DFT results

crystal & symmetry & case & functional & remark & result & experiment \\
\hline
Co2PbF6 & P-31m, No. 162 & neutral Pb_{i}, supercell size: 27 atoms & LDA & - & net spin magnetic moment per cell 18 μB; largest atomic spin magnetic moment 2.556 μB & - \\
ScPdCuSn & F-43m & (110) surface, 6.8 Å film & PET-MAD-S 1.6 (machine-learned potential) & - & specific surface energy 1.29 J/m^2 & - \\
Cr4GeSe8 & F-43m, No. 216 & neutral V_{Se} (3-fold site), 26-atom cell, μi = μi(pure element) & r2SCAN+rVV10 & doubtful: it includes the strain energy of another functional's geometry & E_form 2.18 eV & - \\
Zn3La4Si5 & P-6m2, No. 187 & - & HISS & - & average DOS within approximately ±0.4 eV of the Fermi level 0.363 states/eV per atom & - \\
InPd2Hf & P4/mmm, No. 123 & Pb_{In}, (001) biaxial strain ε∥ = +1.6% (ordered-cell indexing), 1 of 8 sublattice sites & SOGGA11 & - & average DOS within approximately ±0.4 eV of the Fermi level 0.481 states/eV per atom & - \\
ZrRb2Cl2I4 & C2/m, No. 12 & - & sX-LDA & - & theoretical Eg^dir 2.561 eV & - \\
ScAgSn & P-6m2 & (11-20) surface, 11.7 Å film & WC & - & average DOS within approximately ±0.2 eV of the Fermi level 0.798 states/eV per atom & - \\
HP3-SiS2 & - & Ni_{Si}, 1 in every 8 substituted & r2SCAN & - & substitutional energy 3.09 eV & - \\
CaAgZn4 & F-43m & neutral Ca-on-Ag antisite, 24-atom cell & r2SCAN & - & average outward breathing displacement of the defect's nearest neighbours 0.016 Å; largest atomic shift in the host crystal 0.054 Å & - \\
chalcopyrite CuAlS2 & I-42d & Pt substituting for Cu, 1 in 8 & PBEsol & - & net spin magnetic moment per cell 1 μB; largest atomic spin magnetic moment 0.385 μB & - \\
Al4Cu2Fe & R-3m, No. 166 & - & PBEsol & - & volume per atom 13.6 Å³/atom & - \\
zircon-type ScVO4 & I41/amd & - & HSE06 & - & theoretical largest energy gap near the Fermi level 4.135 eV; theoretical ε(lowest unoccupied) − ε(highest occupied) 4.135 eV & optical gap 3.49 eV (77 K, lowest band of the luminescence excitation spectrum) \\
Hf2Ta3Nb2C7 & R-3m & - & SevenNet-0 (machine-learned potential) & - & bulk modulus 289 GPa & - \\
AgCu3Ti4Zr4 & Cm, No. 8 & - & r2SCAN & - & average DOS within approximately ±0.4 eV of the Fermi level 0.728 states/eV per atom; energy relative to the composition-weighted average of ZrTiAg and ZrTiCu in their I4mm forms 14.67 meV/atom & - \\
Sc3AsTe3 & P2_1/m, No. 11 & Sb_{As}, 1 in every 4 substituted & r2SCAN & - & lattice parameter a 8.241 Å; unit-cell parameter b 4.070 Å; length of lattice vector c 11.52 Å; average distance from the dopant site to its 6 nearest neighbors 2.897 Å; volume change per atom 1.946 % & - \\
B4P2AsSb & Pmm2, No. 25 & - & LDA & - & theoretical largest energy gap near the Fermi level 0.675 eV; theoretical ε(lowest unoccupied) − ε(highest occupied) 0.675 eV & - \\